Simulation summary

formula; space group; system; functional; remark; result; observed
ordered La4Ge2.5Sn0.5; No. 82; neutral missing La atom (V_{La}) (3-fold site), 28-site supercell, all Δμ = 0 relative to the elemental phases; PBEsol; -; formation energy 3.3 eV; -
Ti-V-Co-Al compound TiVCoAl; No. 216; (110) facet, 8.4 Å thick; r²SCAN; doubtful; surface energy 2.4 J/m2; -
CaCu2Al; P63/mmc; (10-10) surface, 7.3 Å film; HSE06; -; calculated band gap 0.0 eV; -
Co2Ni2PdSi10; Imm2; -; vdW-DF-cx; doubtful: it includes the strain energy of another functional's geometry; formation energy -0.4 eV/atom; -
1T-tantalum(IV) sulfide; -; Mo at the Ta position (Mo_{Ta}), sublattice concentration 1/9; HSE06+D3(BJ); doubtful: a reported test of magnetic order or of stability may not show what is said of it; density of states within about 0.4 eV of the Fermi level 0.260 states/eV per atom; -
Ga2AlAs3; I-4m2; -; PBE0@PBE; -; "calculated widest gap near the Fermi level 2.278 eV; calculated gap between filled and empty levels 2.278 eV"; -
ordered AgInTe0.5S1.5; No. 5; -; r²SCAN; -; "density 5.208 g/cm³; mean distance to the nearest neighbour 2.544 Å; lattice constant a 13.08 Å; lattice constant b 5.976 Å; lattice constant c 6.110 Å; β of the conventional cell 116.7 °"; -
lanthanum rhodium phosphide LaRhP; No. 109; (110) facet, 5.8 Å thick; HSEsol+SOC; -; calculated band gap 0.0 eV; bulk LaRhP (I41md): band gap = 0 eV (a metal, no gap)
In-Au-Sn-Bi compound In4Au3SnBi; No. 156; Ga at the In position (Ga_{In}) (site 4 of 4), sublattice concentration 1/16; rev-vdW-DF2; doubtful: it includes the strain energy of another functional's geometry; substitution energy 0.1 eV; -
Yb-Hg compound YbHg2; No. 191; -; PBEsol; -; volume 23 Å³/atom; YbHg2 (P-3m1): volume = 24.45 Å³/atom (diffraction)
Sr2AsI; No. 166; La at the Sr position (La_{Sr}), sublattice concentration 1/14; r²SCAN; -; "calculated widest gap near the Fermi level 1.704 eV; calculated gap between filled and empty levels 0.000 eV"; -
Ba4AgZn; P4/mmm; -; PBEsol; -; bulk modulus 16 GPa; -
Ta3MoAs3P; No. 8; neutral missing Ta atom (V_{Ta}) (site 1 of 3), 24-site supercell; r2SCAN+SOC; -; density of states within about 0.4 eV of the Fermi level 0.330 states/eV per atom; -
scandium sesquitelluride; No. 148; (11-20) facet, 10.6 Å thick; r²SCAN; -; electron affinity 4.9 eV; -
hafnium titanium vanadium silicide HfTi2VSi8; No. 1; neutral missing Ti atom (Va_{Ti}) (site 2 of 2), 36-site supercell, all Δμ = 0 relative to the elemental phases; r2SCAN+SOC; doubtful: it includes the strain energy of another functional's geometry; formation energy 2.4 eV; -
nickel tantalum oxide NiTaO4; No. 109; -; PET-OMat-S (machine-learned potential); -; volume 11 Å³/atom; -
Ra2PbTeO6; No. 225; -; PBEsol; -; "hole mass (harmonic mean over directions) 0.639 m_e; shear modulus (Hill average) 45.88 GPa; Young's modulus (Hill average) 120.5 GPa; elastic constant C11 204.0 GPa; elastic constant C12 59.29 GPa"; -
indium gallium aluminum phosphide In3GaAl2P6; No. 8; neutral missing P atom (V_{P}) (site 2 of 6), 36-site supercell, all Δμ = 0 relative to the elemental phases; HSE06; doubtful: it includes the strain energy of another functional's geometry; formation energy 3.7 eV; -
Mg-Sc-Cu compound MgScCu2; No. 123; Au at the Cu position (Au_{Cu}), sublattice concentration 1/16; SevenNet-0 (machine-learned potential); -; substitution energy -1.0 eV; -
niobium molybdenum nitride NbMoN2; No. 194; (11-20) facet, 4.3 Å thick; r²SCAN; -; "mean distance to the nearest neighbour 2.081 Å; distance between the film's outermost nuclei 2.762 Å; shortest distance between two atoms 2.038 Å"; -
ordered MgSe0.5Te0.5; No. 166; (11-20) facet, 10.0 Å thick; MACE-MPA-0 (machine-learned potential); -; surface energy 0.5 J/m2; -
SrBi2O6; P-31m; Ru substituting for Bi, 12.5% Ru; GW (G₀W₀@r2SCAN); -; "calculated widest gap near the Fermi level 2.165 eV; calculated gap between filled and empty levels 2.165 eV"; undoped SrBi2O6 (PbSb2O6 type, P-31m): band gap = 1.93 eV
Sr3Au6Zn3AlGa2; No. 22; -; r²SCAN; -; formation energy -0.6 eV/atom; -
tantalum cobalt aluminum antimonide Ta2Co2AlSb; No. 122; (110) facet, 6.1 Å thick; r²SCAN; -; surface energy 2.5 J/m2; -
ordered Cd0.75Hg0.25S; No. 1; neutral missing Cd atom (V_{Cd}) (site 6 of 6), 32-site supercell; r²SCAN; -; "mean outward shift of the defect site's first shell of neighbours -0.087 Å; largest shift of a host atom 0.165 Å"; -
Zn8CS7; No. 186; pair in the far arrangement; r2SCAN+rVV10; -; "calculated widest gap near the Fermi level 2.537 eV; calculated gap between filled and empty levels 0.000 eV"; -
rhombohedral Sb; R-3m; Au substituting for Sb, 1.85% Au; TM; -; density of states within about 0.4 eV of the Fermi level 0.264 states/eV per atom; -
potassium lithium sulfide KLiS; -; (100)-cut slab, roughly 13 Å in thickness, outermost K sites occupied by Na; HISS+SOC; -; calculated band gap 4.0 eV; -
Fe3GaAl; R-3m; -; PBEsol+DMFT; -; "largest lasting moment of a d shell in the paramagnet 1.216 μB; largest instantaneous moment of a d shell 2.059 μB"; -
calcium rhodium gallium germanide CaRh3GaGe; No. 187; Cu at the Ga position (Cu_{Ga}), sublattice concentration 1/6; r²SCAN; -; substitution energy 1.8 eV; -
niobium tin selenide NbSnSe4; No. 12; -; LDA; -; density of states within about 0.2 eV of the Fermi level 0.445 states/eV per atom; -
magnesium mercury zinc telluride Mg2HgZn3Te6; No. 156; Cl at the Te position (Cl_{Te}) (site 1 of 6), sublattice concentration 1/18; HLE16; -; "calculated widest gap near the Fermi level 1.125 eV; calculated gap between filled and empty levels 0.000 eV"; -